Sc₂AlN₃ (I4/mmm, No. 139) by WC → calculated lowest direct bandgap 0.296 eV
In₃Ga₂Al₂P₇ (R3m, No. 160) by PBE → direction-averaged hole mass m_h (harmonic mean) 0.248 m0
KCrCl₃ (Pm-3m, No. 221) by PBEsol → electronic density of states near the Fermi level (within about 0.2 eV) 0.152 states/eV per atom, spin polarisation in the vicinity of the Fermi level 100 %, max. atomic spin moment m_s 3.627 Bohr magnetons
RuCoNi (I4mm, No. 107) by PBEsol → electronic density of states near the Fermi level (within about 0.2 eV) 1.437 states/eV per atom, mean Fermi velocity ⟨v_F⟩ 2.953 10⁵ m/s, spin polarisation in the vicinity of the Fermi level -4.01 %, max. atomic spin moment m_s 0.861 Bohr magnetons
sodium monoxide (Pn-3m, No. 224), on the lattice of Ag2O by HSEsol → calculated bandgap 2.01 eV
ordered AlAs₀.₂₅Sb₀.₇₅ (Cmmm, No. 65), at 6 GPa by LDA → volume 18.9 Å³ per atom
low quartz (silicon(IV) oxide), +1.2% biaxial strain in the (0001) plane by r²SCAN+D4 → volume 12.7 Å³ per atom; vs experiment: unstrained SiO2 (P3221): volume 12.55 Å³/atom (diffraction)
ordered Mg₀.₅Zn₀.₅O (Pmn2₁, No. 31), -3% uniaxial strain along [010] by PBE → ΔE vs. the undeformed cell 4.337 meV atom⁻¹, uniaxial stress σ (positive in tension) -3.481 GPa
ScTaO4 (I-4m2), +3% uniaxial strain along [100], other dimensions held by HSE06 → calculated bandgap 4.08 eV
GeSc₂SeTe₃, 2D sheet, +1% biaxial strain in its plane by rev-vdW-DF2 → ΔE vs. the undeformed cell 1.366 meV atom⁻¹, mean in-plane 2D stress (positive = tensile) 1.101 N/m
KSc₂AgO₄ (C2/m, No. 12), -3% uniaxial strain along [100] by PBEsol → ΔE vs. the undeformed cell 0.044 meV atom⁻¹, uniaxial stress σ (positive in tension) 0.672 GPa
ordered Ge₀.₂₅Si₀.₇₅C (Cm, No. 8) by PBE → volume 11.4 Å³ per atom
BaO₆BrCl (Cc, No. 9), +1.6% biaxial strain in the (010) plane by PBEsol (remark: doubtful) → direction-averaged hole mass m_h (harmonic mean) 6.668 m0
indium gallium zinc oxide (R3m, No. 160), +1.5% biaxial strain in the (0001) plane by PBE → calculated bandgap 1.10 eV; vs experiment: unstrained InGaZnO4 (R-3m): band gap 3.27 eV (powder, optical gap)
CoPtNi6Si4 (Pm) by PBE → volume 11.5 Å³ per atom
Li6CoPb2 (P-62m) by PBEsol → electronic density of states near the Fermi level (within about 0.2 eV) 0.660 states/eV per atom, spin polarisation in the vicinity of the Fermi level -58.23 %, max. atomic spin moment m_s 1.367 Bohr magnetons
YLuAl₂O₆ (P-3m1, No. 164) by PBE → direction-averaged hole mass m_h (harmonic mean) 1.198 m0
GeNb₃C₃Sn (Pm, No. 6) by PBEsol → calculated bandgap 0.00 eV
Fe₃Co₄PtPd₄ (Pmm2, No. 25), on the lattice of Fe3Co4PtNi4 by vdW-DF-C09 → electronic density of states near the Fermi level (within about 0.4 eV) 0.857 states/eV per atom, spin polarisation in the vicinity of the Fermi level -23.49 %, max. atomic spin moment m_s 2.757 Bohr magnetons
BaSrTiZrO6 (Pmmm) by PBE → calculated bandgap 2.28 eV
SrHfSb₂Te₂ (P4mm, No. 99), -2.25% biaxial strain in the (100) plane, other dimensions held by PBEsol (remark: without LO-TO splitting) → highest Γ-point phonon frequency 167 cm^-1
Al₂Ga₂SiO₈ (C2/m, No. 12) by PBE → density 4.370 g/cm³, mean nearest-neighbor separation 1.832 angstrom, a 12.14 angstrom, lattice constant b 2.919 angstrom, unit-cell parameter c 9.273 angstrom, interaxial angle β in the conventional cell 126.1 °
TiWO5 (Pm), at 2.5 GPa by PBEsol → volume 11.7 Å³ per atom
Cd₂ZnS₃ (Imm2, No. 44) by Stillinger-Weber (force field) → volume 23.0 Å³ per atom
Y6ScGaN8 (P2/m), +2.4% biaxial strain in the (001) plane by PBEsol → ΔE vs. the undeformed cell 17.50 meV atom⁻¹, direction-averaged in-plane stress σ_ip (positive for tension) 8.505 GPa
B20 CoGe (P213) by PET-OMat-S (machine-learned potential) → volume 12.5 Å³ per atom
Mn₂Fe₃Co₃ (Pmm2, No. 25) by MEAM (force field) → volume 11.7 Å³ per atom
Au2Ag3Cu3 (P4mm) by PBEsol (remark: doubtful) → electronic density of states near the Fermi level (within about 0.2 eV) 0.241 states/eV per atom
Sr₂InSbO₆ (P4/mmm, No. 123), on the lattice of Ba2InSbO6 by MACE-MPA-0+D3(BJ) (machine-learned potential) → incompressibility 97 GPa
TiPtSi2 (Pm), +3% uniaxial strain along [100] by PBEsol → a 5.760 angstrom, lattice constant b 3.268 angstrom, unit-cell parameter c 12.92 angstrom, density 8.168 g/cm³, mean nearest-neighbor separation 2.498 angstrom, shortest bond length from Ti to its first coordination sphere 2.529 angstrom
Sn3GeO8 (Cmmm) by SevenNet-l3i5 (machine-learned potential) → energy relative to the ordered Pmm2 structure -10.84 meV atom⁻¹
WGe (P2₁3, No. 198) by PBEsol → calculated bandgap 0.00 eV